DFT results

IrPdCuGa (space group F-43m) was studied in PET-OMAD-S (machine-learned potential), where its lowest optical phonon frequency at Γ (imaginary shown as negative) equals 144.6 cm^-1. Within DFT-r2SCAN, HfPtAg (space group I4mm) is found to have a lowest optical phonon frequency at Γ (imaginary shown as negative) of 113.9 cm^-1. Ca2Rh3In (space group R-3m) was studied in PET-OMat-S (machine-learned potential), where its lowest optical phonon frequency at Γ (imaginary shown as negative) equals 61.79 cm^-1. Within HSE06+D3(BJ), Zr2Sn2PtS10 (space group P-3m1) (at 1 GPa) is found to have a lowest optical phonon frequency at Γ (imaginary shown as negative) of 21.81 cm^-1. In experiments on unstrained ZrO2 (phase not stated), the electronic permittivity is 4.8 (from refractive index squared) and the refractive index is 2.15. ZrO2 (space group Pca21) (+1.2% shear strain between [001] and [010]) was studied in DFT-r2SCAN, where its lowest optical phonon frequency at Γ (imaginary shown as negative) equals 120.7 cm^-1, its mean electronic dielectric constant ε∞ equals 5.038 and its direction-averaged n(0) equals 2.245. Within DFT-HSE06, SrMg2H6 (space group P4/mmm) (at 16 GPa) is found to have a lowest optical phonon frequency at Γ (imaginary shown as negative) of -344.8 cm^-1. Within DFT-PBEsol, RuCoAl2 (space group Cmmm) is found to have a lowest optical phonon frequency at Γ (imaginary shown as negative) of 170.6 cm^-1, a λe-ph of 0.230 and an electron mean free path (EMFP) at room temperature of 13.57 nm. Within HISS, NaICl (space group P1) is found to have a lowest optical phonon frequency at Γ (imaginary shown as negative) of 17.92 cm^-1. SeF4 (space group P21) (at 1 GPa) was studied in rVV10, where its lowest optical phonon frequency at Γ (imaginary shown as negative) equals 28.87 cm^-1. Within SOGGA, BaFe2C2 (space group I4/mmm) (-3% biaxial strain in the (001) plane) is found to have a lowest optical phonon frequency at Γ (imaginary shown as negative) of 98.46 cm^-1. Within Stillinger-Weber (force field), Hg4Se3Te (space group R3m) (+2.4% biaxial strain in the (11-20) plane) is found to have a lowest optical phonon frequency at Γ (imaginary shown as negative) of 28.47 cm^-1. Within DFT-PBEsol, Rh5Ni (space group P4/mmm) (+1% uniaxial strain along [001]) is found to have a lowest optical phonon frequency at Γ (imaginary shown as negative) of 98.19 cm^-1. TeO2 (space group C2/c) was studied in rev-vdW-DF2, where its lowest optical phonon frequency at Γ (imaginary shown as negative) equals 103.2 cm^-1. Within DFT-r2SCAN, MgCd2ZnSe4 (space group Pm) is found to have a lowest optical phonon frequency at Γ (imaginary shown as negative) of 34.39 cm^-1, a mean electronic dielectric constant ε∞ of 5.724 and a direction-averaged n(0) of 2.393. Measurements on unstrained Li2O (Fm-3m) find an electronic permittivity of 2.68 (infrared reflectivity) and a refractive index of 1.64 (at 590 nm). α-Li2O (+4.5% uniaxial strain along [001]) was studied in BLYP, where its lowest optical phonon frequency at Γ (imaginary shown as negative) equals 378.7 cm^-1, its mean electronic dielectric constant ε∞ equals 2.780, its direction-averaged n(0) equals 1.667 and its signed birefringence (nε − nω) equals -0.002. SrPtSi3 (space group I4mm) was studied in DFT-PBEsol, where its lowest optical phonon frequency at Γ (imaginary shown as negative) equals 121.2 cm^-1.